Computed values

Q: What does DFT (PBE) give for AuInSSe in No. 160 (pressure: 2 GPa)?
A: The lattice constant a is 3.917 Å, the c is 18.86 Å, the density is 8.406 g/cm3, the ⟨dNN⟩ is 2.725 Å, the shortest In nearest-neighbour distance is 2.724 Å and the longest In–neighbour distance in the first coordination sphere is 2.831 Å.

Task: estimate the DFT (PBEsol) result for Mg3ZnSi2O8 in No. 166 (+1.6% equibiaxial strain in (0001)).
Answer: hole eff. mass (directional harmonic avg.) 1.401 mₑ

Task: estimate the MEAM (force field) result for FeCo2 in No. 12.
Answer: atomic volume 11.4 Å3/atom

Q: What does GFN1-xTB (tight binding) give for 14H-SiC ((10-10) plane strained biaxially by +3%, remaining dimensions unchanged)?
A: The hole eff. mass (directional harmonic avg.) is 1.055 mₑ, the elastic strain energy is 30.17 meV atom⁻¹ and the average in-plane stress (tensile positive) is 13.42 GPa.
When unstrained SiC (phase not stated) is measured, the hole mass is 1 m_e (mean value).

Task: estimate the HSE06 hybrid DFT result for Pb2SSe in No. 156.
Answer: calculated E_gap 1.85 eV
Experimentally, PbS0.5Se0.5 (alloy, Fm-3m) has a band gap of 0.33 eV (300 K).

Task: estimate the PBE+D3(BJ) result for wurtzite ZnO in No. 186 (remark: doubtful).
Answer: Hill-averaged Poisson ratio 0.369 and polycrystalline longitudinal elastic wave velocity vl 5.825 km s⁻¹
As measured, it has a Poisson's ratio of 0.34 and a longitudinal speed of sound of 6.37 km/s (303 K).

Q: What does r2SCAN meta-GGA give for B2 IrAl in Pm-3m (at 7.5 GPa)?
A: The near-Fermi-level density of states (DOS, window half-width ≈ 0.2 eV) is 0.214 states/eV per atom, the ⟨vF⟩ is 5.283 10⁵ m/s and the temperature of fusion (T_fus) is 3031 K.
Experimentally, IrAl (Pm-3m) at ambient pressure has a melting point of 2393 K (phase-diagram study by thermal analysis).

Task: estimate the GW (G0W0 from PBEsol) result for SnSiO4 in Cmmm.
Answer: calculated E_gap 3.72 eV

Q: What does DFT (PBEsol) give for BaB2S4 in No. 9?
A: The electron effective mass m* is 1.15 mₑ.

Q: What does r2SCAN meta-GGA give for YC6 in No. 221 (remark: doubtful)?
A: The density is 3.989 g/cm3, the lattice constant a is 4.062 Å and the avg. NN distance at the C site (5 neighbors) is 1.821 Å.

Q: What does PET-OMat-S+D3(BJ) (machine-learned potential) give for W2Se3Te in No. 44 (-1.2% equibiaxial strain in (010))?
A: The elastic strain energy is 3.803 meV atom⁻¹ and the average in-plane stress (tensile positive) is -2.461 GPa.

Q: What does PBE+D3(BJ) give for TiSnS3Se in P3m1 (remark: doubtful: the gap is so narrow that the bands may be crossed or inverted)?
A: The calculated E_gap is 0.07 eV.